{"compound": "Sn2Ge2SeTe3", "space_group": "Cm", "system": "+1.6% [001] uniaxial strain, lateral dimensions fixed", "method": "PBE", "remark": "doubtful", "hole mass (harmonic mean over directions) [m_e]": 0.350}
{"compound": "MoSSe", "space_group": "P-6m2", "system": "+2% (0001) biaxial strain", "method": "LDA", "remark": "doubtful: the gap is so narrow that the bands may be inverted", "hole mass (harmonic mean over directions) [m_e]": 0.687}
{"compound": "ytterbium monoselenide (YbSe)", "space_group": "Fm-3m", "system": "using the YbS cell parameters", "method": "PBE", "remark": "4f levels left out", "hole mass (harmonic mean over directions) [m_e]": 0.308}
{"compound": "PtSnS4", "space_group": "P2/m", "method": "GLLB-SC", "hole mass (harmonic mean over directions) [m_e]": 0.530}
{"compound": "Bi2AuAgK4", "space_group": "C2/m", "system": "(100) plane strained biaxially by +1%, remaining dimensions unchanged", "method": "PBEsol", "hole mass (harmonic mean over directions) [m_e]": 1.115, "energy relative to the unstrained cell [meV/atom]": 0.669, "mean in-plane stress, positive in tension [GPa]": 0.340}
{"compound": "germanium carbide (GeC)", "space_group": "P3m1", "system": "(0001) plane strained biaxially by -4.5%, remaining dimensions unchanged", "method": "r²SCAN", "hole mass (harmonic mean over directions) [m_e]": 0.472, "energy relative to the unstrained cell [meV/atom]": 87.76, "mean in-plane stress, positive in tension [GPa]": -29.03}
{"compound": "YSc2N3", "space_group": "C2/m", "method": "r²SCAN", "hole mass (harmonic mean over directions) [m_e]": 0.361}
{"compound": "Zn3Cd2Mg3O8", "space_group": "P3m1", "system": "ε_[1-100] = -3%, uniaxial", "method": "PBE+D3", "hole mass (harmonic mean over directions) [m_e]": 0.777}
{"compound": "ZnCdTe2", "space_group": "P-4m2", "system": "-2% (001) biaxial strain", "method": "PBE", "hole mass (harmonic mean over directions) [m_e]": 0.152, "energy relative to the unstrained cell [meV/atom]": 4.324, "mean in-plane stress, positive in tension [GPa]": -1.020}
{"compound": "GaB3N2As2", "space_group": "Pmm2", "system": "external pressure of 4 GPa", "method": "GLLB-SC", "hole mass (harmonic mean over directions) [m_e]": 0.273}
{"compound": "gallium selenide (GaSe)", "system": "two-dimensional structure", "method": "PBEsol", "remark": "doubtful", "hole mass (harmonic mean over directions) [m_e]": 3.187}
{"compound": "TaBiPb2S6", "space_group": "C2/m", "method": "LAK", "hole mass (harmonic mean over directions) [m_e]": 0.490}
{"compound": "magnesium tin nitride (MgSnN2)", "space_group": "P-4m2", "method": "revPBE", "remark": "doubtful", "hole mass (harmonic mean over directions) [m_e]": 0.350}
{"compound": "zirconium tetrachloride (ZrCl4)", "space_group": "P2/c", "system": "ε_[100] = -3%, uniaxial", "method": "r2SCAN+rVV10", "remark": "doubtful", "hole mass (harmonic mean over directions) [m_e]": 1.913}
{"compound": "Sn3SiO8", "space_group": "C2/m", "system": "-0.5% (001) biaxial strain", "method": "PBEsol", "hole mass (harmonic mean over directions) [m_e]": 1.508, "energy relative to the unstrained cell [meV/atom]": 0.599, "mean in-plane stress, positive in tension [GPa]": -1.534}
{"compound": "SnSi7C8", "space_group": "R3m", "method": "GFN1-xTB (tight binding)", "hole mass (harmonic mean over directions) [m_e]": 1.581}
{"compound": "Sc3YLu2O9", "space_group": "P3m1", "system": "+3% (0001) biaxial strain", "method": "MS2", "hole mass (harmonic mean over directions) [m_e]": 1.029, "energy relative to the unstrained cell [meV/atom]": 19.32, "mean in-plane stress, positive in tension [GPa]": 8.109}
{"compound": "pyrite-type SiO2", "space_group": "Pa-3", "system": "at 8 GPa", "method": "optB88-vdW", "hole mass (harmonic mean over directions) [m_e]": 1.329}
{"compound": "elpasolite InKCs2F6", "space_group": "Fm-3m", "system": "shear strain of +1.5% between the [110] and [001] directions", "method": "mBJ", "remark": "doubtful: the k-points may have missed a band edge, or a crossing of bands", "hole mass (harmonic mean over directions) [m_e]": 4.239}
{"compound": "2H-tungsten diselenide", "space_group": "P63/mmc", "system": "ε_[1-100] = -1%, uniaxial", "method": "PBE+D3(BJ)", "hole mass (harmonic mean over directions) [m_e]": 0.851, "energy relative to the unstrained cell [meV/atom]": 1.251, "uniaxial stress, positive in tension [GPa]": -1.984, "experimental value": "WSe2 (monolayer, P63/mmc): hole mass = 0.45 m_e (monolayer, temperature dependence of Shubnikov-de Haas oscillation amplitude)"}
{"compound": "AgCu3OS", "space_group": "R3m", "method": "PBE", "hole mass (harmonic mean over directions) [m_e]": 4.417, "shear modulus (Hill average) [GPa]": 8.22, "Young's modulus (Hill average) [GPa]": 23.40, "elastic constant C11 [GPa]": 59.45, "elastic constant C12 [GPa]": 39.73}
{"compound": "Mo2SSe3", "space_group": "P-3m1", "system": "-1.5% biaxial strain in the (0001) plane", "method": "LDA", "hole mass (harmonic mean over directions) [m_e]": 1.046, "energy relative to the unstrained cell [meV/atom]": 6.842, "mean in-plane stress, positive in tension [GPa]": -3.929}
{"compound": "Ga2InScO6", "space_group": "R3", "system": "shear strain of +1.5% between the [1-100] and [11-20] directions", "method": "PBEsol", "remark": "doubtful", "hole mass (harmonic mean over directions) [m_e]": 1.716}
{"compound": "SnZrHfO6", "space_group": "P3m1", "system": "external pressure of 15 GPa", "method": "r2SCAN+rVV10", "hole mass (harmonic mean over directions) [m_e]": 0.956}
{"compound": "Sn4S7Se", "space_group": "R3m", "system": "+1.2% (0001) biaxial strain", "method": "PW91", "remark": "doubtful", "hole mass (harmonic mean over directions) [m_e]": 0.829}
{"compound": "GeSi5N8", "space_group": "I-4", "method": "LDA", "remark": "doubtful", "hole mass (harmonic mean over directions) [m_e]": 1.380}
{"compound": "spinel Y2CdS4", "space_group": "Fd-3m", "method": "r²SCAN", "hole mass (harmonic mean over directions) [m_e]": 0.567}
{"compound": "AlBN2", "space_group": "P3m1", "system": "+1% (0001) biaxial strain", "method": "PBEsol", "hole mass (harmonic mean over directions) [m_e]": 0.815, "energy relative to the unstrained cell [meV/atom]": 2.656, "mean in-plane stress, positive in tension [GPa]": 5.321}
{"compound": "Zn5MgO6", "space_group": "P3m1", "system": "-1% (0001) biaxial strain", "method": "PBE+D3", "remark": "doubtful: the differences between the cells may be largely numerical noise or rounding", "hole mass (harmonic mean over directions) [m_e]": 0.675}
{"compound": "KSrLaWO6", "space_group": "F-43m", "method": "PBE", "remark": "doubtful", "hole mass (harmonic mean over directions) [m_e]": 2.096}
{"compound": "In4SeS3", "space_group": "Pm", "method": "PBE", "remark": "doubtful: it relaxed to a cell whose proportions differ from the given one's by over 8%", "hole mass (harmonic mean over directions) [m_e]": 0.668}
{"compound": "Ti2SnPb3O9", "space_group": "P4mm", "method": "PBEsol+U", "hole mass (harmonic mean over directions) [m_e]": 0.703}